MgPt3O6 in Cmmm by DFT-r2SCAN -> density 10.46 g/cm³, energy above competing phases -42 meV/atom, cohesive energy 4.71 eV/atom
Zn2Sn2AsP3 (100) surface in C2 by DFT-r2SCAN -> surface energy 0.8 J/m2
LuInO3 in P63cm by r2SCAN+rVV10 -> net magnetic moment 0.0 μB/atom
YTiNi in P4/nmm by DFT-r2SCAN -> density 5.59 g/cm³, energy above competing phases -33 meV/atom, cohesive energy 4.79 eV/atom, states at Fermi level 0.99 per eV per atom
MgTa2N4 in Cmcm, fluorine in an interstitial position (F_i) by DFT-r2SCAN (remark: with one N atom pushed out of its site, may include the filling of a band, with the framework broken) -> binding energy of one added F atom 1.40 eV
ScF3 in P6/mmm by DFT-HSE06 -> calculated least direct gap 9.20 eV
Ba2YInTe5 in Cmc21 by DFT-HSE06 -> calculated band gap 1.4 eV; vs experiment: band gap = 1.36 eV (powder, diffuse reflectance)